With HSE, we obtain for MgCd2Bi2 in P-3m1 (remark: doubtful: it includes the strain energy of another functional's geometry) a formation energy from the elements of -0.09 eV atom⁻¹. Calculations on Ni₃Au₃Ag₂ in No. 42 with EAM (force field) yield a volume of 15.0 A^3/atom. Calculations on ordered In₀.₂₅Ga₀.₇₅As₀.₅Sb₀.₅ in No. 38 with GGA-PBEsol yield a formation energy from the elements of -0.15 eV atom⁻¹. Calculations on ZrTaC in No. 12 with GGA-PBEsol yield a softest optical mode frequency at q = 0 (negative if unstable) of 130.5 cm^-1. Calculations on Ti₄PN₂S in No. 187 with GGA-PBEsol yield an electrical resistivity at 300 K of 19.0 micro-ohm cm. Calculations on AgBiOSe in No. 129 (biaxially strained by +3% in the (110) plane, cell otherwise fixed) with r²SCAN (remark: without LO-TO splitting) yield a highest phonon wavenumber at q = 0 (without LO–TO splitting) of 391 cm^-1. Calculations on Ti₃InN in No. 47 with HSE yield a calculated band gap of 0.00 eV. With rSCAN, we obtain for LaZnN in No. 131 a density of states within about 0.2 eV of the Fermi energy of 0.515 states/eV per atom. Calculations on Cs₂MgI₂Cl₂ in No. 139 (ε_[100] = -1.5%, uniaxial) with r²SCAN+D3(BJ)-ATM yield a volume of 36.4 A^3/atom. Calculations on In2AlGa3N6 in P1 with MACE-MPA-0 (machine-learned potential) yield an elastic-constant Debye temperature T_D of 518.8 K. With LDA, we obtain for TiPt₂S₂Se₄ in No. 156 a density of states within about 0.2 eV of the Fermi energy of 0.303 states/eV per atom. With WC, we obtain for AlPS₃Se in No. 1 (ε_biax = +0.8% in the (001) plane) a calculated smallest valence-to-conduction band gap at the same k-point of 1.984 eV. Calculations on Rb₂SnHg₂Te₄ in No. 12 with PET-OMAD-S (machine-learned potential) yield a softest optical mode frequency at q = 0 (negative if unstable) of 27.11 cm^-1. With PET-OMAD-S (machine-learned potential), we obtain for GaB₂NAs₂ in No. 156 (remark: without LO-TO splitting) a highest phonon wavenumber at q = 0 (without LO–TO splitting) of 890 cm^-1. Calculations on In₄Al₂NSb₂As₃ in No. 6 with PET-OMat-S (machine-learned potential) yield a bulk modulus of 52 GPa. Calculations on CaAg₂Ge₂ in No. 139 with HSE (remark: without LO-TO splitting) yield a highest phonon wavenumber at q = 0 (without LO–TO splitting) of 264 cm^-1. With r²SCAN, we obtain for ordered InAs₀.₅Sb₀.₅ in No. 8 a volume of 31.7 A^3/atom. Calculations on Zr2Cd3 in P4/nmm (on the lattice of Zr2Au3) with MS-PBEl yield a density of states within about 0.2 eV of the Fermi energy of 1.029 states/eV per atom. With GGA-PBEsol, we obtain for Sc3Te in Cmcm (remark: without LO-TO splitting) a highest phonon wavenumber at q = 0 (without LO–TO splitting) of 247 cm^-1. With HSE, we obtain for MoCu₂ in No. 123 (remark: doubtful) a mean magnitude of the group velocity on the Fermi surface of 6.551 10⁵ m/s. Calculations on LaVO₄ in No. 88 with r²SCAN yield a formation energy from the elements of -3.27 eV atom⁻¹. In experiments on unstrained NiPtF6 (R-3), the volume is 12.00 Å³/atom (diffraction). Calculations on NiPtF6 in R-3 (-0.75% biaxial strain in the (10-10) plane) with GGA-PBEsol yield a volume of 11.8 A^3/atom. With MS-PBEl, we obtain for Si₄C₃Ge in No. 215 (ε_biax = -3% in the (001) plane) (remark: doubtful: the k-mesh, or the interpolation on it, may be too coarse) a density of states within about 0.2 eV of the Fermi energy of 0.138 states/eV per atom. With r²SCAN, we obtain for Ga₄NP₂As in No. 25 a softest optical mode frequency at q = 0 (negative if unstable) of 79.31 cm^-1. With optPBE-vdW, we obtain for CdYZn₄ in No. 191 a volume of 19.0 A^3/atom. Calculations on ordered BeSe₀.₄Te₀.₆ in No. 119 (at p = 6 GPa) with PET-OMat-S (machine-learned potential) yield a lattice thermal conductivity (κ_xx + κ_yy + κ_zz)/3 at room temperature of 46.55 W/m-K, a lattice thermal conductivity perpendicular to the c axis at room temperature of 54.55 W/m-K and a direction-averaged lattice contribution to the thermal conductivity at room temperature with every element isotopically pure of 64.18 W/m-K. Calculations on CuMg₃Zn₂ in No. 38 with PET-OMat-S (machine-learned potential) yield a volume of 18.2 A^3/atom. Calculations on CsPSSe₂ in No. 71 (+1.6% [100] uniaxial strain, lateral dimensions fixed) with ωB97X yield a calculated smallest valence-to-conduction band gap at the same k-point of 7.014 eV and a uniaxial stress (tension positive) of 0.465 GPa. With r²SCAN, we obtain for Pt₂Au₃ in No. 166 a density of states within about 0.2 eV of the Fermi energy of 0.429 states/eV per atom. Calculations on BaAu₂SiTe₃Se in No. 8 with HSE yield a calculated smallest valence-to-conduction band gap at the same k-point of 1.280 eV and a directionally averaged hole effective mass (harmonic mean) of 0.423 mₑ. Calculations on VCdI₄ in No. 12 with rVV10 yield a softest optical mode frequency at q = 0 (negative if unstable) of 49.01 cm^-1. Calculations on Y₃Au₂In in No. 123 (ε_biax = +1% in the (100) plane) with WC yield a density of states within about 0.2 eV of the Fermi energy of 0.679 states/eV per atom, a total energy per atom referenced to zero strain of 1.566 meV atom⁻¹ and an average in-plane normal stress (+ tensile, − compressive) of 0.931 GPa.